First-principles data

r2SCAN predicts that monoclinic FeSb4 in C2/m (spin-restricted) has a bulk modulus K of 78 GPa.
r2SCAN predicts that hexagonal Ti5BSb3 in P63/mcm has a bulk modulus K of 126 GPa.
r2SCAN gives trigonal Sn3GeO8 in P3221 a bulk modulus K of 19 GPa.
r²SCAN+rVV10 gives orthorhombic Ba2ThSe4 in Pbam a bulk modulus K of 43 GPa.
PBEsol gives cubic Ta6Fe16Si7 in Fm-3m a bulk modulus K of 275 GPa.
r2SCAN gives trigonal Li3Cu4Al2 in P-3m1 a bulk modulus K of 80 GPa.
r2SCAN predicts that hexagonal Zr2BS in P63/mmc has a bulk modulus K of 148 GPa.
r²SCAN+rVV10 predicts that tetragonal In3AsSe2 in I4/mmm has a bulk modulus K of 67 GPa.
r2SCAN gives hexagonal HfTa2 in P63/mmc a bulk modulus K of 163 GPa.
r²SCAN+rVV10 gives orthorhombic Y2Se5 in Cmcm a bulk modulus K of 62 GPa.
r2SCAN gives tetragonal Cu2CdSiSe4 in P-42m a bulk modulus K of 66 GPa.
As measured, SnN2 (Pa-3) has a bulk modulus of 219 GPa. r2SCAN predicts that cubic SnN2 in Pa-3 has a bulk modulus K of 211 GPa.
r²SCAN+rVV10 gives orthorhombic Cu2SiSeS2 in Imm2 a bulk modulus K of 86 GPa.
r2SCAN predicts that cubic Ni2GaO4 in Fd-3m has a bulk modulus K of 215 GPa.
r2SCAN gives double perovskite LiLa2IrO6 a bulk modulus K of 106 GPa.
r2SCAN gives orthorhombic Nd2Hg5 in Ibam a bulk modulus K of 64 GPa.